Calculated properties

Task: estimate the DFT-PBEsol result for defect chalcopyrite In2Se4Zn (-2% biaxial strain in the (001) plane).
Answer: volume 26 A^3/atom
In experiments on unstrained In2Se4Zn (I-4), the volume is 26.60 Å³/atom (diffraction).